According to r²SCAN, Sr₆Pd₂PtN (P2₁/c, No. 14) has a volume of 29.6 Å³ per atom.

According to r²SCAN, Y₄PtZn (F4̄3m, No. 216) has a volume of 25.8 Å³ per atom.

According to r²SCAN, Fe₃PtAs₈ (P2/m, No. 10) has a volume of 16.4 Å³ per atom.

According to r2SCAN+rVV10, CsAuPo (Pmma, No. 51) has a volume of 40.3 Å³ per atom.

At the r²SCAN level, RuPt₂Al₄ (R3̄m, No. 166) shows a volume of 15.1 Å³ per atom.

According to r²SCAN, Sr₂Cu₃Au (Fmmm, No. 69) has a volume of 22.9 Å³ per atom.

At the r²SCAN level, EuRhIn₂ (Cmcm, No. 63) shows a volume of 22.9 Å³ per atom.

According to r²SCAN, ordered Sr₀.₇₅Ca₀.₂₅ (I4/mmm, No. 139) has a volume of 53.2 Å³ per atom.

According to r²SCAN, YAg₆Al₆ (Immm, No. 71) has a volume of 17.6 Å³ per atom.

At the r²SCAN level, Sc3Fe2Ge3 (Cmcm) shows a volume of 17.1 Å³ per atom.

According to r²SCAN, TiVMoGa (F-43m) has a volume of 14.9 Å³ per atom.

At the r2SCAN+rVV10 level, C₄H₁₂N₂S₂Zn (C2/c, No. 15) shows a volume of 9.7 Å³ per atom. Experiment gives it a volume of 10.34 Å³/atom (295 K, diffraction).